Computed values

## Cu4Al4Se7S in Imm2
HSE06 results
calculated VBM–CBM gap: 2.00 eV

## Co3Pd5 in P4/mmm, under biaxial strain of -3% in the (001) plane
LDA results
mean in-plane stress (negative in compression): -10.36 GPa

## Bi3SbSe2Te4 in Pm, under biaxial strain of -2% in the (010) plane
HSE06+D3 results
cell length a: 7.240 Å
b-axis lattice constant: 4.300 Å
c lattice constant: 10.29 Å
density ρ: 7.558 g/cc
average nearest-neighbour interatomic distance: 2.983 Å
shortest Se–neighbor distance in the first coordination shell: 3.002 Å

## IrPtGe2Si2 in R-3m, under biaxial strain of +1.2% in the (0001) plane
PBEsol results
remark: doubtful
strain-induced change in total energy: 2.285 meV per atom

## fergusonite LuNbO4 in C2/c
HSE06 results
calculated min. direct gap: 5.401 eV
50th-percentile optical transition energy: 10.04 eV

## Ba2MgS2Br2 in I4/mmm
PBEsol results
calculated min. direct gap: 2.790 eV

## Cl in Cmce, at p = 3 GPa
LDA results
cell volume per atom: 19.7 Å^3/atom
lab value: Cl (Cmce) at ambient pressure: volume 29.12 Å³/atom (160 K, diffraction)

## beta-KrF2, at p = 2 GPa
r²SCAN+D3(BJ) results
directional harmonic mean hole mass ⟨1/mh*⟩⁻¹: 1.814 m_e